Experiment gives NaNO2 (Imm2) a density of 2.168 g/cm³ (given as specific gravity) and a = 3.642, b = 5.375, c = 5.653 Å (diffraction, on the paper's own axes).
Q: What does GGA-PBEsol give for ferroelectric NaNO2?
A: The calculated density is 2.159 g/cc, the average nearest-neighbor distance ⟨dNN⟩ is 1.566 Å, the cell parameter a is 3.550 Å, the b-axis length is 5.417 Å, the c lattice constant is 5.519 Å and the average distance from the Na site to its 7 nearest neighbors is 2.493 Å.

Q: What does GGA-PBEsol give for GeO in Fm-3m?
A: The calculated density is 5.676 g/cc, the average nearest-neighbor distance ⟨dNN⟩ is 2.349 Å, the cell parameter a is 4.698 Å and the average distance from the Ge site to its 6 nearest neighbors is 2.349 Å.

As measured, NbP (tetragonal, I41md) has a density of 6.5 g/cm³ (298 K).
Q: What does GGA-PBEsol give for NbP in Pnma, orthorhombic?
A: The calculated density is 6.491 g/cc, the average nearest-neighbor distance ⟨dNN⟩ is 2.481 Å, the cell parameter a is 5.961 Å, the b-axis length is 3.297 Å, the c lattice constant is 6.451 Å and the average distance from the Nb site to its 6 nearest neighbors is 2.562 Å.

Task: estimate the GGA-PBEsol result for Co3Ni5Ge2Si2 in P3m1, trigonal.
Answer: calculated density 8.538 g/cc, average nearest-neighbor distance ⟨dNN⟩ 2.318 Å, cell parameter a 3.901 Å, c lattice constant 9.911 Å and avg. 1NN shell distance (Co site) 2.517 Å

Task: estimate the GGA-PBE result for Ba3CaAs2O in P4/mmm, tetragonal.
Answer: calculated density 4.006 g/cc, average nearest-neighbor distance ⟨dNN⟩ 2.754 Å, cell parameter a 4.632 Å, c lattice constant 11.94 Å and avg. 1NN shell distance (As site) 2.765 Å

Q: What does GGA-PBEsol give for ZrTaV2N4 in R-3m, rhombohedral?
A: The calculated density is 9.080 g/cc, the average nearest-neighbor distance ⟨dNN⟩ is 2.117 Å, the cell parameter a is 3.053 Å, the c lattice constant is 29.23 Å and the average distance from the V site to its 6 nearest neighbors is 2.098 Å.

Experiment gives SnO2 (cassiterite, P42/mnm) a density of 6.95 g/cm³ (single crystal).
Task: estimate the GGA-PBE result for SnO2 in P3_121, trigonal.
Answer: calculated density 4.553 g/cc, average nearest-neighbor distance ⟨dNN⟩ 1.963 Å, cell parameter a 5.468 Å, c lattice constant 6.369 Å and average distance from the Sn site to its 4 nearest neighbors 1.967 Å

Task: estimate the rev-vdW-DF2 result for Mo2O5 in Cmmm, orthorhombic.
Answer: calculated density 4.910 g/cc, average nearest-neighbor distance ⟨dNN⟩ 1.900 Å, cell parameter a 3.708 Å, b-axis length 13.06 Å, c lattice constant 3.797 Å and average distance from the Mo site to its 5 nearest neighbors 1.915 Å

Task: estimate the GGA-PBEsol result for HfWC in P3m1, trigonal.
Answer: calculated density 15.04 g/cc, average nearest-neighbor distance ⟨dNN⟩ 2.172 Å, cell parameter a 3.093 Å, c lattice constant 4.988 Å and average distance from the W site to its 3 nearest neighbors 2.141 Å

Experimentally, Ga2Se3 (Cc) has a = 6.661, b = 11.652, c = 6.649 Å (X-ray powder diffraction, on the paper's own axes).
Task: estimate the LDA result for β-Ga2Se3 in Cc.
Answer: calculated density 5.295 g/cc, average nearest-neighbor distance ⟨dNN⟩ 2.368 Å, cell parameter a 11.45 Å, b-axis length 6.596 Å, c lattice constant 7.272 Å and conventional unit-cell parameter β 120.7 °

When Hf2CS (P63/mmc) is measured, a = 3.36, c = 11.99 Å (MAX phase).
Task: estimate the GGA-PBEsol result for Hf2CS MAX phase.
Answer: calculated density 11.44 g/cc, average nearest-neighbor distance ⟨dNN⟩ 2.368 Å, cell parameter a 3.351 Å, c lattice constant 11.97 Å and average distance from the Hf site to its 3 nearest neighbors 2.279 Å

Task: estimate the GGA-PBE result for Cu2MgSnS4 in P-3m1, trigonal.
Answer: calculated density 3.545 g/cc, average nearest-neighbor distance ⟨dNN⟩ 2.248 Å, cell parameter a 3.923 Å, c lattice constant 14.00 Å and average distance from the Sn site to its 6 nearest neighbors 2.692 Å

Q: What does r²SCAN give for ScAg in P4/nmm?
A: The calculated density is 6.228 g/cc, the average nearest-neighbor distance ⟨dNN⟩ is 2.902 Å, the cell parameter a is 3.538 Å, the c lattice constant is 6.511 Å and the average distance from the Sc site to its 14 nearest neighbors is 3.227 Å.

When Mn (cubic) is measured, the density is 7.3 g/cm³.
Q: What does GGA-PBE give for Mn in Im-3m, cubic (remark: not the ground state)?
A: The calculated density is 8.280 g/cc, the average nearest-neighbor distance ⟨dNN⟩ is 2.428 Å, the cell parameter a is 2.804 Å and the average distance from the Mn site to its 8 nearest neighbors is 2.428 Å.

In experiments on unstrained LaAlO3 (rhombohedral perovskite, R-3c), the density is 6.51 g/cm³.
Task: estimate the GGA-PBE result for cubic LaAlO3 (ε_[001] = +1%, uniaxial).
Answer: calculated density 6.389 g/cc, average nearest-neighbor distance ⟨dNN⟩ 2.062 Å, shortest Al nearest-neighbour distance 1.900 Å, d_max from Al to its first coordination shell 1.924 Å and mean strain normal to the load axis -0.269 %

Task: estimate the GGA-PBEsol result for BiGaH6 in Fm-3m, cubic.
Answer: calculated density 4.257 g/cc, average nearest-neighbor distance ⟨dNN⟩ 1.784 Å, cell parameter a 7.630 Å and average distance from the Ga site to its 6 nearest neighbors 1.743 Å

Q: What does r²SCAN give for In6N5Sb in Cm, monoclinic?
A: The calculated density is 6.720 g/cc, the average nearest-neighbor distance ⟨dNN⟩ is 2.221 Å, the cell parameter a is 13.87 Å, the b-axis length is 3.640 Å, the c lattice constant is 8.926 Å and the conventional unit-cell parameter β is 105.0 °.

Experimentally, Sr2MoO4 (I4/mmm) has a = 3.918, c = 12.854 Å (powder X-ray diffraction).
Task: estimate the GGA-PBEsol result for layered perovskite Sr2MoO4 in I4/mmm, tetragonal.
Answer: calculated density 5.758 g/cc, average nearest-neighbor distance ⟨dNN⟩ 2.120 Å, cell parameter a 3.880 Å, c lattice constant 12.84 Å and average distance from the Mo site to its 6 nearest neighbors 1.993 Å

Q: What does GGA-PBEsol give for Ga3NSb2 in I-4m2, tetragonal?
A: The calculated density is 5.950 g/cc, the average nearest-neighbor distance ⟨dNN⟩ is 2.347 Å, the cell parameter a is 3.901 Å, the c lattice constant is 17.12 Å and the average distance from the N site to its 4 nearest neighbors is 2.128 Å.

Task: estimate the GGA-PBEsol result for Hf2NbTiO8 in P-42m, tetragonal (remark: doubtful: the cells may be in different spin or electronic states, so their differences needn't come from the stated change).
Answer: calculated density 8.281 g/cc and average nearest-neighbor distance ⟨dNN⟩ 1.959 Å

Task: estimate the GGA-PBEsol result for CsMgBr3 in P6_3/mmc, hexagonal.
Answer: calculated density 4.125 g/cc, average nearest-neighbor distance ⟨dNN⟩ 2.885 Å, cell parameter a 7.551 Å, c lattice constant 6.471 Å and average distance from the Mg site to its 6 nearest neighbors 2.662 Å

When CdIn2Se4 (tetragonal pseudocubic, P-42m) is measured, the density is 5.54 g/cm³.
Q: What does GGA-PBEsol give for CdIn2Se4 in Ama2, orthorhombic?
A: The calculated density is 5.509 g/cc, the average nearest-neighbor distance ⟨dNN⟩ is 2.590 Å, the cell parameter a is 8.276 Å, the b-axis length is 8.259 Å and the c lattice constant is 11.61 Å.

Task: estimate the GGA-PBEsol result for Mg10ZnPb in P-62m, hexagonal.
Answer: calculated density 3.232 g/cc, average nearest-neighbor distance ⟨dNN⟩ 3.064 Å, cell parameter a 5.496 Å, c lattice constant 10.12 Å and average distance from the Zn site to its 12 nearest neighbors 3.098 Å

Task: estimate the GGA-PBEsol result for Sc3Ge2Cl in P-3m1, trigonal.
Answer: calculated density 4.320 g/cc, average nearest-neighbor distance ⟨dNN⟩ 2.674 Å, cell parameter a 3.844 Å, c lattice constant 9.480 Å and average distance from the Ge site to its 6 nearest neighbors 2.674 Å

Task: estimate the GGA-PBEsol result for TaNbTiN3 in P-62m, hexagonal.
Answer: calculated density 9.270 g/cc, average nearest-neighbor distance ⟨dNN⟩ 2.063 Å, cell parameter a 5.145 Å and c lattice constant 5.684 Å

Q: What does GGA-PBEsol give for Pb3MgS4 in R-3m, rhombohedral?
A: The calculated density is 6.802 g/cc, the average nearest-neighbor distance ⟨dNN⟩ is 2.836 Å, the cell parameter a is 4.037 Å, the c lattice constant is 40.17 Å and the average distance from the Mg site to its 6 nearest neighbors is 2.693 Å.

When KH2N (P21/m) is measured, the density is 1.59 g/cm³.
Task: estimate the GGA-PBEsol result for KH2N in I-4, tetragonal.
Answer: calculated density 1.191 g/cc, average nearest-neighbor distance ⟨dNN⟩ 1.471 Å, cell parameter a 6.820 Å, c lattice constant 13.22 Å and avg. 1NN shell distance (K site) 3.015 Å

Q: What does GGA-PBE give for Al2PAs in R3m, rhombohedral?
A: The calculated density is 2.995 g/cc, the average nearest-neighbor distance ⟨dNN⟩ is 2.410 Å, the cell parameter a is 3.971 Å, the c lattice constant is 19.47 Å and the average distance from the Al site to its 4 nearest neighbors is 2.433 Å.

Q: What does GGA-PBEsol give for PbMg4S5 in I4/mmm, tetragonal?
A: The calculated density is 3.965 g/cc, the average nearest-neighbor distance ⟨dNN⟩ is 2.565 Å, the cell parameter a is 3.836 Å, the c lattice constant is 26.45 Å and the average distance from the Mg site to its 6 nearest neighbors is 2.673 Å.

Q: What does GGA-PBE give for WPdGe in P-62m, hexagonal?
A: The calculated density is 13.03 g/cc, the average nearest-neighbor distance ⟨dNN⟩ is 2.498 Å, the cell parameter a is 6.326 Å, the c lattice constant is 4.004 Å and the average distance from the W site to its 11 nearest neighbors is 2.878 Å.

Task: estimate the GGA-PBEsol result for RuMo3Si8 in Cmmm, orthorhombic.
Answer: calculated density 5.670 g/cc, average nearest-neighbor distance ⟨dNN⟩ 2.484 Å, cell parameter a 6.849 Å, b-axis length 14.82 Å, c lattice constant 3.540 Å and average distance from the Mo site to its 8 nearest neighbors 2.555 Å

Q: What does GGA-PBE give for vacancy-ordered double perovskite Cs2SnCl6 (+1% isotropic strain within the (001) plane)?
A: The calculated density is 3.173 g/cc, the average nearest-neighbor distance ⟨dNN⟩ is 2.772 Å, the shortest Cs nearest-neighbour distance is 3.804 Å, the d_max from Cs to its first coordination shell is 3.838 Å and the (001) out-of-plane strain is -0.937 %.